Computed values

Within PBEsol, tetragonal ScZrS in P4/nmm is found to have a lowest optical phonon at the zone centre (negative if imaginary) of 87.67 cm⁻¹. Within LDA, WMnRuAl in F-43m (remark: without LO-TO splitting) is found to have a highest zone-center phonon frequency of 342 cm⁻¹. Within HSE06, monoclinic HfTi5Mo2Ga4 in C2/m (+1.6% biaxial strain parallel to (001)) is found to have a density of states within about 0.4 eV of the Fermi level of 0.354 states/eV per atom, an energy relative to the unstrained cell of 7.282 meV/atom and a mean in-plane stress, positive in tension of 4.386 GPa. hexagonal Ti2AgPdGa2 in P-6m2 (12 GPa) was studied in PBEsol, where its density of states within about 0.2 eV of the Fermi level equals 0.669 states/eV per atom. Within r2SCAN, rhombohedral CuGeAsTe in R3m (keeping the CuSiAsTe lattice) is found to have a lowest optical phonon at the zone centre (negative if imaginary) of 45.08 cm⁻¹. orthorhombic Nb2Pd3 in Immm (uniaxial [010] strain of -1.5%) was studied in MACE-MPA-0 (machine-learned potential), where its volume equals 16 Å³ per atom. monoclinic Na2SiN2 in C2/m (keeping the Na2CN2 lattice) was studied in HSE06, where its computed smallest direct gap equals 2.601 eV. monoclinic La2AgAuO6 in Pm was studied in vdW-DF3-opt2, where its hole mass (harmonic mean over directions) equals 2.177 m_e. alpha-quartz silicon(IV) oxide (4.5 GPa) was studied in non-SCC DFTB (tight binding), where its volume equals 11 Å³ per atom. As measured, SiO2 (P3221) at ambient pressure has a volume of 12.55 Å³/atom (diffraction). Within vdW-DF3-opt2, Sn4SSe3 in Pmmm (remark: doubtful: it includes the strain energy of another functional's geometry) is found to have a formation energy of -0.5 eV per atom. Within r2SCAN, SrSe3 in Pc (remark: doubtful) is found to have a mean electronic relative permittivity of 7.302 and a long-wavelength refractive index (mean over directions) of 2.702. rhombohedral Na2LaO6I in R-3 was studied in PBEsol, where its hole mass (harmonic mean over directions) equals 2.000 m_e, its shear modulus (Hill average) equals 49.22 GPa, its Young's modulus (Hill average) equals 125.5 GPa, its elastic constant C11 equals 166.5 GPa and its elastic constant C12 equals 57.07 GPa. Within TM, orthorhombic InGaAl3Sb5 in Imm2 is found to have a computed band gap of 0.8 eV. BaSn2 in Fd-3m was studied in LAK, where its formation energy equals -0.4 eV per atom. hexagonal CuInBi in P63mc (keeping the AuInBi lattice) was studied in WC, where its computed band gap equals 0.0 eV. tetragonal KNa2AsS4 in I-42m was studied in PBEsol, where its mean electronic relative permittivity equals 3.948 and its long-wavelength refractive index (mean over directions) equals 1.987. Within HSE06, tetragonal Zr5GeTa2C2 in I4/mmm is found to have a formation energy of 0.0 eV per atom. trigonal In2AlNAs2 in P3m1 was studied in r2SCAN, where its lattice constant a equals 3.945 Å, its lattice constant c equals 9.798 Å, its density equals 5.288 g/cm³ and its mean distance to the nearest neighbour equals 2.326 Å. orthorhombic BeCdSeTe in Pmm2 (+1% biaxial strain parallel to (100)) was studied in HISS, where its computed band gap equals 2.0 eV. Y2PtAg in Amm2 was studied in PBEsol, where its formation energy equals -0.8 eV per atom. Within PBEsol, orthorhombic Pt5Pb3 in Cmmm is found to have a volume of 19 Å³ per atom. tetragonal InGa3P2As2 in P-4m2 was studied in PBEsol, where its formation energy equals -0.3 eV per atom. monoclinic MnSnNi10 in C2/m was studied in PBEsol+DMFT, where its largest lasting moment of a d shell in the paramagnet equals 3.631 μB and its largest instantaneous moment of a d shell equals 3.776 μB. Within BEEF-vdW, cubic YbNi4Zn in F-43m (remark: doubtful) is found to have a density of states within about 0.2 eV of the Fermi level of 1.150 states/eV per atom and a spin polarisation near the Fermi level of -13.36 %. CsRbK2Au2Sb2 in Pm was studied in PBEsol, where its computed band gap equals 1.0 eV. Within PBEsol, tetragonal ordered Ge0.75Si0.25 in P-4m2 is found to have a volume of 22 Å³ per atom. tetragonal HfZr2SiO8 in P-42m was studied in r2SCAN, where its lowest optical phonon at the zone centre (negative if imaginary) equals 99.34 cm⁻¹, its mean electronic relative permittivity equals 4.584, its long-wavelength refractive index (mean over directions) equals 2.141 and its birefringence (extraordinary less ordinary index) equals -0.008. Within SCAN+rVV10, trigonal In5AlAs2Sb4 in P3m1 (-1% biaxial strain parallel to (0001)) is found to have a volume of 31 Å³ per atom. Within PET-MAD-S 1.6 (machine-learned potential), tetragonal ordered ZrIn0.5Al0.5 in P4/mmm (+1% (100) biaxial strain, out-of-plane dimension fixed) is found to have a lowest optical phonon at the zone centre (negative if imaginary) of 94.84 cm⁻¹. Within optPBE-vdW, Ca3SrO4 in Cmmm (remark: doubtful) is found to have a mean electron effective mass of 0.58 electron masses. Within HSE06, rhombohedral NaAu2AlF6 in R-3 (keeping the NaAg2AlF6 lattice) is found to have a computed smallest direct gap of 2.723 eV. Within PBEsol+U, trigonal InMnGaF6 in P312 (-1.5% biaxial strain parallel to (0001)) is found to have a net magnetic moment of 0.6 μB per atom.